[PBE] HfTiV2O8 (#35), +1.2% [100] uniaxial strain: distance from V to its farthest first-shell neighbor = 2.090 Å, mean transverse normal strain = -0.349 %
[PBE+D3(BJ)] silicon carbide (#156): computed energy band gap = 1.8 eV; vs expt.: SiC (4H, P63mc): band gap = 3.26 eV (below 5 K)
[GW (G₀W₀@PBE)] SnSiO4 (#65): computed energy band gap = 3.7 eV
[TPSS] TaCuAl2 (#139): DOS within ~0.2 eV of EF = 1.081 states/eV per atom, ⟨vF⟩ = 2.782 10⁵ m/s
[r2SCAN] InAlP2 (#115), (001) in-plane biaxial strain of -0.8%: strain energy Es = 1.068 meV per atom, mean in-plane normal stress in the tension-positive convention = -0.939 GPa
[r2SCAN] Mn3CuP4O16 (Pm): net magnetic moment μ = 0.5 μ_B/atom
[SevenNet-l3i5 (machine-learned potential)] Ca4ZnO5 (#166): c44 = 49.65 GPa, Poisson's ratio νH in the Hill approximation = 0.338, longitudinal acoustic velocity (polycrystalline average) = 6.553 km s⁻¹, polycrystalline transverse sound velocity = 3.240 km s⁻¹, Debye characteristic temperature from elastic data = 457.2 K
[PBE] nickeline (NiAs) (P63/mmc): volume = 15 Å^3/atom; vs expt.: volume = 14.07 Å³/atom (diffraction)